DFT results

According to DFT-r2SCAN, Ca4SiP4 [P-43n] has a calculated band gap of 1.5 eV.
According to DFT-HSE06, In2BaP2 [P6_3/mmc] has a calculated band gap of 0.8 eV.
At the DFT-HSE06 level, stannite ZnAg2SiSe4 shows a calculated band gap of 1.4 eV.
At the DFT-r2SCAN level, Cd2Mg2Te3Se [P-4m2] shows a calculated band gap of 1.7 eV.
At the DFT-PBEsol level, Ni3CoSi4 [Pm] shows a calculated band gap of 0.0 eV.
According to r2SCAN+rVV10, post-perovskite IrNaO3 has a calculated band gap of 0.0 eV.
According to DFT-r2SCAN, ZrCu2Cd [Fm-3m] has a calculated band gap of 0.0 eV.
At the DD-r2SCANH with spin-orbit coupling level, Sn7Ti3O20 [Cmmm] shows a calculated band gap of 4.4 eV.
According to DFT-HSE06, C4N5S3 [P-1] has a calculated band gap of 1.1 eV.
According to DFT-HSE06, Ag10Si3S11 [P-1] has a calculated band gap of 2.1 eV.
According to r2SCANh, Pd4SiSb [Pnma] has a calculated band gap of 0.0 eV.
At the G0W0 with spin-orbit coupling level, ScSbS3 [Pnma] shows a calculated band gap of 2.3 eV.
According to DFT-HSE06, TaCuRb2Se4 [Fddd] has a calculated band gap of 2.9 eV.
According to DD-r2SCANH with spin-orbit coupling, SnTeS [P2_1/c] has a calculated band gap of 1.8 eV.
According to DFT-r2SCAN, Ag8In2Ga [C2/m] has a calculated band gap of 0.0 eV.
At the DFT-HSE06 level, Cd3SeS2 [Cmc2_1] shows a calculated band gap of 2.0 eV.
At the DFT-r2SCAN level, Sn7Be16ReGe8As32 [P-4] shows a calculated band gap of 0.6 eV.
According to DFT-HSE06, LiBi3S5 [C2/m] has a calculated band gap of 1.8 eV.
At the r2SCAN+rVV10 level, NaP5 [Pnma] shows a calculated band gap of 1.5 eV.
At the r2SCANh level, WMg2O5 [Cmcm] shows a calculated band gap of 3.7 eV.
At the G0W0 with spin-orbit coupling level, calcite-type zinc(II) carbonate shows a calculated band gap of 6.9 eV.
According to DFT-r2SCAN, Sr5SeS4 [I4/mmm] has a calculated band gap of 2.8 eV.
At the DFT-HSE06 level, BeCdSi2As4 [I-4] shows a calculated band gap of 1.8 eV.
At the DFT-HSE06 level, Cu4ZrTe4 [I-42m] shows a calculated band gap of 1.9 eV.
At the DFT-HSE06 level, Cu2HgSnSe2S2 [C2] shows a calculated band gap of 0.5 eV.
According to DFT-r2SCAN, Ti2NpO6 [C2/m] has a calculated band gap of 1.4 eV.
According to DFT-HSE06, W12Al7PdO48 [P1] has a calculated band gap of 2.5 eV.
At the DFT-HSE06 level, Ta4Bi5NaO18 [Cm] shows a calculated band gap of 4.1 eV.
At the DFT-HSE06 level, G-type praseodymium pyrosilicate (remark: 4f levels left out) shows a calculated band gap of 6.9 eV.
At the GW (G0W0@r2SCAN) level, cubic perovskite barium zirconium oxide (start: r²SCAN) shows a calculated band gap of 5.2 eV. As measured, it has a band gap of 4.97 eV (powder, 295 K, diffuse reflectance).
At the DFT-r2SCAN level, Cd2ZnS3 [Imm2] shows a calculated band gap of 1.7 eV.
At the DFT-HSE06 level, SnBe2GeP4 [I-4] shows a calculated band gap of 1.6 eV.